Simulation summary

Q: What does RPBE//rev-vdW-DF2 give for the surface reaction c-C6(ads) → chain-C6(ads) on Rh(211) (chain-C6: a chain of bare carbon atoms, ring-C6: a ring of bare carbon atoms)?
A: The reaction barrier measured from the adsorbed reactant is 0.67 eV.

Task: estimate the ωB97M-V//ωB97X-D3(BJ) result for the gas-phase dissociation Hdmae⁺ → (CH3)2NCH2CH2 + OH⁺ (parent molecule: 2-dimethylaminoethanol) (remark: not checked against measurements).
Answer: ΔE of dissociation at 0 K 9.45 eV

Experimentally, Li2AgIn (F-43m) has a = 6.58 Å (X-ray powder diffraction).
Task: estimate the DFT (r2SCAN) result for Li2AgIn [F-43m, No. 216].
Answer: cell length a 6.5448 angstrom

Task: estimate the r2SCAN+rVV10 + spin-orbit coupling result for free-standing h-BN monolayer with an Sb adatom (remark: the conduction band edge is a weakly bound state; such values missed their lab check).
Answer: trap depth Ec − Et (+1/0) 5.13 eV and trap depth Ec − Et (0/-1) 1.00 eV

Q: What does LAK give for YNi2Ge2 [I4/mmm, No. 139] (remark: not checked against measurements)?
A: The SF, summed over both spins is 27.4 Å⁻², the ⟨vF⟩ is 5.45 ×10⁵ m/s and the g(EF), electronic density of states per atom at the Fermi level is 0.603 states/(eV atom).

Q: What does transition-state theory on optB88-vdW//r2SCAN+rVV10 give for the reaction MoCp2H2 → C10H11Mo* + H* (by C-H scission; MoCp2H2 = bis(cyclopentadienyl)dihydridomolybdenum) on clean Pt(111) surface (surface cell area 1.07 nm², p = 10 Pa) (remark: r2SCAN+rVV10 missed its lab check on sticking probabilities; its electronic state is in doubt; with estimated vibrations)?
A: The log10 of the back-reaction rate constant in s⁻¹ at 250 °C is 3.5 and the log10 γ (γ = reaction probability per collision) at 250 °C is 0.0.

Q: What does optB88-vdW//rev-vdW-DF2 give for the reaction 3 IrCp(CO)2(g) + 5/2 Si2H6(g) → Ir3Si5(s) + 3 CpH(g) + 6 CO(g) + 6 H2(g) (remark: this method missed its lab check, putting depositions too far uphill)?
A: The ZPE-uncorrected reaction energy (electronic energies only) is -2.16 eV, the reaction free energy ΔG(T = 200 °C, pi = 1 bar for each gas) is -7.92 eV, the reaction free energy ΔG(T = 300 °C, pi = 1 bar for each gas) is -9.03 eV and the reaction free energy ΔG(T = 400 °C, pi = 1 bar for each gas) is -10.14 eV.

Task: estimate the rev-vdW-DF2 result for star-C4 adsorbed on Ru(0001) (star-C4: three bare carbon atoms around a fourth) (remark: this method missed its lab check).
Answer: E_form using CH4 gas and H2 gas as references 6.05 eV

Q: What does r2SCAN on r2SCAN+rVV10 geometries give for intact adsorbed GaMe3 on fully oxygen-covered TiN(111), with the O adatoms extending the N sublattice and a third of them carrying H (1.08 nm⁻² coverage) (remark: an idealized termination)?
A: The work function Φ of the adsorbate/substrate system is 4.18 eV.

Q: What does r2SCAN + a Boltzmann size-effect model give for Sc2RuIn [P4/mmm, No. 123] (monocrystalline with (100) top facet, current flow in the plane of that facet and normal to [010], zero surface specularity) (remark: not checked against measurements; its bulk resistivity comes from a calculation that missed its lab check)?
A: The ρ(295 K) of a square wire, w = h = 5 nm is 20.1 micro-ohm cm, the ρ(295 K) of a square wire, w = h = 10 nm is 14.3 micro-ohm cm and the ρ(295 K) of a square wire, w = h = 20 nm is 11.5 micro-ohm cm.

Task: estimate the r2SCAN+rVV10 result for polar Pca2₁ Hf0.5Zr0.5O2 containing Ba on 9.38% of cation sites together with compensating O-site vacancies on 4.69% of O sites (zero stress, single Zr15Hf14Ba3O61 SQS, single domain, axis 1 ∥ long axis, axis 3 ∥ P (fluorite reference)) (remark: not checked against measurements; a more distorted form of the stress-free polar phase is lower).
Answer: stress-form piezoelectric constant (e33) -1.88 C/m2, stress-form piezoelectric constant (e31) -0.47 C/m2, stress-form piezoelectric constant (e32) -2.43 C/m2, stress-form piezoelectric constant (e15) -0.11 C/m2 and stress-form piezoelectric constant (e24) 0.31 C/m2

Task: estimate the PBE0-D3(BJ)//ωB97X-D3(BJ) result for the gas-phase dissociative ionization e⁻ + SnCl3(SMe) → SnCl2(SMe)⁺ + Cl + 2 e⁻ (remark: not checked against measurements).
Answer: minimum energy thermochemically required for the reaction at 0 K 11.37 eV

Task: estimate the HSE06 on r2SCAN geometries result for a Ga atom (neighbours O at 1.81, 1.87 and 1.88 Å; H at 1.62 Å; nearest metal Zn at 2.83 Å; 1.62 Å from the defect) at an O vacancy holding one H (charge 0; as H on metal; the missing O was bonded to 2 In and 1 Ga; nearest metals Ga at 1.7 Å, In at 2.3 Å, In at 3.3 Å, Ga at 3.5 Å and Zn at 3.7 Å) in amorphous InGaZnO4 quenched at 270 K/ps (remark: not checked against measurements; a learned potential made the glass; this method's Ga and In couplings were 30 to 70% too small in two measured radicals; the isotropic part lacks core polarization; this form is never the stable one in HSE06).
Answer: ⁶⁹Ga isotropic hyperfine coupling constant 55.7 MHz, ⁶⁹Ga principal HFCC (smallest in magnitude) 52.8 MHz, intermediate-magnitude ⁶⁹Ga A-tensor principal component 53.1 MHz and largest-magnitude ⁶⁹Ga A-tensor principal component 61.2 MHz

Q: What does scalar-relativistic Hartree-Fock give for a two-atom system of uncharged Zn and Cd in free space (lowest state found, referenced to the free atoms) (remark: not checked against measurements)?
A: The pair interaction energy at an interatomic distance of 1.4 Å is 29.53 eV, the pair interaction energy at an interatomic distance of 1.5 Å is 19.88 eV, the pair interaction energy at an interatomic distance of 1.6 Å is 13.68 eV, the pair interaction energy at an interatomic distance of 1.8 Å is 6.969 eV, the pair interaction energy at an interatomic distance of 2 Å is 3.692 eV and the pair interaction energy at an interatomic distance of 2.2 Å is 2.055 eV.

Task: estimate the r2SCAN+rVV10//rev-vdW-DF2 result for the Cl-transfer step from adsorbed ZnCl2 to the W(110) surface, ZnCl2* → ZnCl* + Cl* (remark: the same calculation in rev-vdW-DF2 missed its lab check; no saddle was found on the path; a reactant or product has no intact minimum).
Answer: highest energy on the proposed pathway, relative to the vapour-phase reactant -2.49 eV

Q: What does LAK ΔSCF on r2SCAN geometries give for an In atom (with a share of the trapped electrons; neighbours O at 2.05, 2.12, 2.14 and 2.41 Å; nearest metal Zn at 2.90 Å; 1.98 Å from the defect) at an O vacancy (charge 0; the missing O was bonded to 1 In and 3 Zn; nearest metals Zn at 1.7 Å, Zn at 1.8 Å, In at 2.0 Å, Zn at 2.4 Å and In at 3.3 Å) in amorphous In-Zn-O with In:Zn = 1:3 (remark: not checked against measurements; a learned potential made the glass)?
A: The ΔEB(In 3d) with respect to the pristine-film In average is -0.08 eV.

Q: What does DFT (PBEsol) give for the band of the Sn-F stretch of F bonded to Sn (6 modes per cell) on fluorinated rutile SnO2(110), with 4.7 terminal F and 4.7 bridging F per nm² (A_cell = 1.3 nm²) (remark: such values missed their lab check in r2SCAN+rVV10)?
A: The intensity-weighted centroid of the harmonic frequencies is 633 cm⁻¹.

Q: What does DFT (r2SCAN) give for tetragonal Hf0.5Zr0.5O2:Lu,Ta (P42/nmc, 12.5% Lu and 12.5% Ta relative to all cations) (no applied stress, one SQS realization with cell contents Hf12Zr12Lu4Ta4O64) (remark: the same calculation in r2SCAN+rVV10 missed its lab check)?
A: The total energy relative to the ferroelectric orthorhombic phase (Pca21) is 20.6 meV per formula unit.

Q: What does harmonic transition-state theory on rev-vdW-DF2 give for the reaction Zn(iPr-amd)(C2H5)* → Zn(C2H5)* + iPr-amd* on Cu(111) (iPr-amd: N,N'-diisopropylacetamidinate) (remark: this method missed its lab check on barriers)?
A: The log10 of the forward rate constant in s⁻¹ at 200 °C is 12.7, the log10 of the forward rate constant in s⁻¹ at 300 °C is 12.7, the log10 of the forward rate constant in s⁻¹ at 400 °C is 12.7, the log10 of the backward rate constant in site⁻¹ s⁻¹ at 300 °C and unit coverages is 9.8 and the log10 of the reactive uptake coefficient per gas-surface collision at T = 300 °C is 0.0.

Task: estimate the r2SCAN on r2SCAN+rVV10 geometries result for a C atom (bonded to H, C and S, and to Si of the surface; one of 2 alike) of intact adsorbed thiophene on bare (001) surface of C54-TiSi2 (0.64 nm⁻² coverage) (remark: the thin slab distorts; the surface is metastable, as it has a lower form).
Answer: atoms-in-molecules (AIM) charge on C in the ground state -0.61 e, net Bader charge of the core-ionized carbon atom, core-hole charge included -1.28 e and ΔN_Bader of the adsorbate (core-hole state minus ground state, overestimates charge transfer) 0.69

Q: What does r2SCAN+rVV10 on rescaled r2SCAN geometries give for an O interstitial defect in TiSi [Pnma, No. 62] (in equilibrium with O2 at 1 bar, compound phases excluded) (remark: not checked against measurements; beyond the dilute limit, so only a formal value)?
A: The base-10 logarithm of the solid solubility of oxygen at 100 °C in atoms per matrix atom is 13.8, the base-10 logarithm of the solid solubility of oxygen at 400 °C in atoms per matrix atom is 5.6 and the base-10 logarithm of the solid solubility of oxygen at 800 °C in atoms per matrix atom is 1.8.

Q: What does CCSD(T)//ωB97X-D3(BJ) give for the gas-phase DI channel e⁻ + CF3CH2CH3 → 2e⁻ + CH3CHCF3⁺ + H (parent molecule: 1,1,1-trifluoropropane)?
A: The minimum energy thermochemically required for the reaction at 0 K is 13.15 eV.

Q: What does RPBE//rev-vdW-DF2 give for Hhfac adsorbed on Al-terminated θ-CuAl2(001) (Hhfac: hexafluoroacetylacetone (enol)) (remark: the same calculation in rev-vdW-DF2 missed its lab check)?
A: The E_ads (negative if bound) is -1.39 eV and the formation energy (gas-phase reference states: H2O, CH4, HF, H2) is 9.94 eV.

Task: estimate the CCSD(T)//ωB97X-D3(BJ) result for the gas-phase dissociative ionization e⁻ + SiCl2(OiPr) → SiCl(OiPr)⁺ + Cl + 2 e⁻ (remark: not checked against measurements).
Answer: minimum energy thermochemically required for the reaction at 0 K 11.57 eV

Q: What does ωB97M(2) with measured sublimation enthalpies and rev-vdW-DF2's formation energy of the solid give for the reaction Co(Me-amd)2(g) + 4 SiH2I2(g) → CoSi2(s) + 2 CH3NC(CH3)NCH2(g) + 2 SiI4(g) + 5 H2(g) (Me-amd: N,N'-dimethylacetamidinate) (remark: the same calculation in ωB97M-V missed its lab check)?
A: The ΔHr at 298 K is -0.02 eV.

Q: What does r2SCAN on r2SCAN+rVV10 geometries give for a C atom (in C4O4W; bonded to O and W; one of 4 alike) of the adsorbed product of the step W(CO)5* → W(CO)4* + CO* (earlier: W(CO)6 dissociates at its bond to CO) on clean Ir(111) surface (0.98 nm⁻² coverage) (remark: the product may have lower forms)?
A: The atoms-in-molecules (AIM) charge on C in the ground state is 0.84 e, the net Bader charge of the core-ionized carbon atom, core-hole charge included is 0.20 e, the ΔN_Bader of the adsorbate (core-hole state minus ground state, overestimates charge transfer) is 0.89 and the initial-state C 1s CLS range over like atoms (max − min) is 0.26 eV.

Q: What does r2SCAN on r2SCAN+rVV10 geometries give for a surface O atom (bonded to 2 Zr, and to Zr of the adsorbate; 0.1 Å above the adsorbate-free surface's top heavy atom) beside reacted Zr(NMe2)4 (split into C6H18N3Zr (on O and Zr) and C2H6N (on Zr)) on pristine monoclinic ZrO2(-111) (0.75 nm⁻² coverage) (remark: other products may be lower)?
A: The atoms-in-molecules (AIM) charge on O in the ground state is -1.27 e and the net Bader charge of the core-ionized oxygen atom, core-hole charge included is -0.80 e.

Q: What does r2SCAN+rVV10 give for one Sn atom on a substrate-free InSe single layer with an isolated Se vacancy in the uppermost Se plane (transition state for permeation through the layer)?
A: The atom height above the monolayer mid-plane is -2.75 angstrom, the Bader effective charge of Sn, positive for electron loss is 0.77 e, the Hirshfeld atomic spin moment, Sn is 0.00 μ_B, the net spin magnetization is 0 μ_B, the minimum Sn–Se distance is 2.70 angstrom and the minimum Sn–In distance is 3.07 angstrom.

Q: What does r2SCAN+rVV10//rev-vdW-DF2 give for SiH3OH adsorbed on Mo(321) (remark: the same calculation in rev-vdW-DF2 missed its lab check; some starts fell apart, so it may be short-lived)?
A: The E_ads (negative if bound) is -2.74 eV and the formation energy E_f with respect to gaseous H2O, SiH4 and H2 is -3.41 eV.

Q: What does a collision-limit estimate on ωB97M-V//PBE0-D3(BJ) give for the gas-phase reaction AlMe2(SMe) → AlMe2 + SMe (remark: not checked against measurements)?
A: The log10 of the upper limit to the high-pressure-limit rate constant (s⁻¹) at 200 °C is -25.4, the log10 of the upper limit to the high-pressure-limit rate constant (s⁻¹) at 300 °C is -17.9 and the log10 of the upper limit to the high-pressure-limit rate constant (s⁻¹) at 400 °C is -12.6.

Q: What does LAK + Landauer transport give for interstitial oxygen at the Σ3 (112)[1-10] symmetric tilt grain boundary in NiAl with the CsCl structure (GB solute coverage = 1.24 atoms nm⁻²) (remark: the same calculation in r2SCAN missed its lab check on pure metals' clean boundaries)?
A: The solute-induced increase in specific grain boundary resistance is 0.136 fΩ m², the specific resistance is 0.441 fΩ m², the mean electron reflectivity is 31.6 % and the Landauer conductance divided by cross-sectional area is 0.7154 ×10¹⁵ S/m².

Task: estimate the BEEF-vdW on rescaled rev-vdW-DF2 geometries result for a layer of atomic H on the Si-terminated tetragonal MoSi2(112) surface (H coverage of 9.7 atoms/nm²) (remark: the same calculation in rev-vdW-DF2 missed its lab check on pure metals).
Answer: mean adsorption energy per H atom (H taken from gaseous ½ H2, negative if exothermic) -0.26 eV